| Compound | Symmetry | Case | expt. | Functional | Remark | Result |
|---|---|---|---|---|---|---|
| intermetallic LuPtAl₂ | Cmcm, no. 63 | - | - | DFT-r2SCAN | - | magnetization M 0.0 μ_B/atom |
| Li3TaS4 | Pmn21 | - | - | DFT-r2SCAN | - | calculated E_gap 3.3 eV |
| LiBO2 | P21 | - | - | r2SCANh | - | magnetization M 0.0 μ_B/atom |
| magnesium hafnium fluoride (MgHfF₆) | Fm3̄m, no. 225 | - | - | DFT-HSE06 | - | E_f -3.9 eV per atom |
| sodium cobalt oxide (NaCo₃O₆) | Cmcm, no. 63 | - | - | r2SCAN+U | - | E_f -1.2 eV per atom |
| cesium lithium tungsten oxide (CsLiWO₄) | P6₃, no. 173 | - | - | DFT-PBE | - | density 4.48 g/cm^3; signed distance to the hull of all other phases (positive above) 11 meV atom⁻¹; cohesive energy E_c 5.60 eV per atom |
| AgCaTeF | P4/nmm | - | - | vdW-DF-cx | - | density 6.04 g/cm^3; signed distance to the hull of all other phases (positive above) 29 meV atom⁻¹ |
| LaSiBO₅ | P3₁21, no. 152 | - | - | DFT-r2SCAN | - | magnetization M 0.0 μ_B/atom |
| copper cadmium oxide (CuCdO₂) | I4/mcm, no. 140 | - | - | DFT-r2SCAN | - | E_f -0.9 eV per atom |
| barium magnesium cobalt oxide (BaMgCo₄O₇) | Imm2, no. 44 | - | - | r2SCAN+U | - | E_f -1.8 eV per atom |
| InCs₂AsI₆ | Fm3̄m, no. 225 | - | - | DFT-HSE06 | - | calculated E_gap 0.0 eV |
| thallium zirconium fluoride (Tl₃ZrF₇) | Fmm2, no. 42 | - | - | PBE0 | - | calculated E_gap 5.7 eV |
| magnesium beryllium oxide (MgBe₂O₃) | Imm2, no. 44 | - | - | DFT-HSE06 | - | mean atomic volume 8 Å^3/atom |
| potassium manganese chloride (K₂MnCl₆) | Fm3̄m, no. 225 | - | volume 24.92 Å³/atom (diffraction) | r2SCAN+U | - | mean atomic volume 25 Å^3/atom |
| scandium vanadium oxide (ScVO₄) | P2/c, no. 13 | - | ScVO4 (I41/amd): density 3600 kg/m³ | DFT-r2SCAN | - | density 4.34 g/cm^3; signed distance to the hull of all other phases (positive above) 57 meV atom⁻¹; cohesive energy E_c 6.43 eV per atom |
| ZrBrCl | P2₁/m, no. 11 | start: r²SCAN | - | G0W0 from r2SCAN | - | lowest direct E_g^QP (G0W0 from r2SCAN) 0.95 eV; direct QP gap minus fundamental QP gap (G_0W_0 from r2SCAN) 0.02 eV |
| cesium iron oxide (CsFeO₂) | I4̄2d, no. 122 | double counting: following, kelvin: 600 | - | PBEsol+DMFT at 600 K | - | minimum of the magnetic-ion character at the VBM and at the CBM (DMFT, 0 if gapless or if the gap is set by a wide band) 48 % |
| intermetallic Li₅Sr | P6/mmm, no. 191 | - | - | DFT-r2SCAN | - | density 1.23 g/cm^3; signed distance to the hull of all other phases (positive above) 11 meV atom⁻¹; cohesive energy E_c 1.61 eV per atom; density of states at the Fermi level 0.57 per eV per atom |
| cesium hafnium fluoride (CsHfF₅) | C2/m, no. 12 | - | - | DFT-r2SCAN | - | density 5.28 g/cm^3; signed distance to the hull of all other phases (positive above) 77 meV atom⁻¹; cohesive energy E_c 5.42 eV per atom |
| PbF2 | P-62c | - | - | G0W0 from r2SCAN (with r2SCAN's spin-orbit coupling added) | - | calculated direct bandgap E_g,dir (G0W0 with SOC) 5.96 eV; calculated energy of the minimum direct gap above E_g in G₀W₀ with SO coupling 0.00 eV |
| La2Fe2N5 | P4/mmm | - | - | DFT-r2SCAN | - | density 6.85 g/cm^3; cohesive energy E_c 5.18 eV per atom; density of states at the Fermi level 0.43 per eV per atom |
| CaGaGe | P63/mmc | - | - | DFT-r2SCAN | - | density 4.56 g/cm^3; signed distance to the hull of all other phases (positive above) -22 meV atom⁻¹; cohesive energy E_c 3.55 eV per atom; density of states at the Fermi level 0.24 per eV per atom |
| sodium nickel vanadium oxide (NaNiV₂O₆) | Immm, no. 71 | - | - | DFT-r2SCAN | the magnetic order is undecided | highest magnetic moment on any atom 1.54 μ_B; saturation magnetization 0.12 T; unsigned degree of spin polarisation at E_F 94 %; lowest energy among non-FM spin configurations, referenced to FM -2.4 meV per magnetic atom |
| PtAuSe3 | C2/m | - | - | DFT-HSE06 | - | calculated E_gap 0.6 eV |
| intermetallic TiAu₂ | I4/mmm, no. 139 | spin polarisation off | - | DFT-r2SCAN | - | E_f -0.5 eV per atom |
| LaPt2Si | Cmcm | - | - | the RPA on formation and cohesion (on PBEsol's orbitals) | - | RPA formation energy -1.10 eV per atom |
| barium ruthenium zinc hydride (BaRuZnH₆) | Fdd2, no. 43 | spin polarisation off | - | DFT-r2SCAN | - | E_f -0.3 eV per atom |
| La4BiO4I | C2/m | - | - | r2SCAN+rVV10 | - | mean atomic volume 23 Å^3/atom |
| Na2S | P4/nmm | - | - | DFT-HSE06 | - | calculated E_gap 3.1 eV |
| Rb2AgFeCl6 | I4/m | - | - | r2SCAN+U+rVV10 | - | mean atomic volume 26 Å^3/atom |
| Ca₃S₂Br₂ | R3̄m, no. 166 | - | - | r2SCAN+rVV10 | - | mean atomic volume 27 Å^3/atom |
| Lu₂CTe | P3̄m1, no. 164 | - | - | r2SCAN+rVV10 | - | E_f -0.9 eV per atom |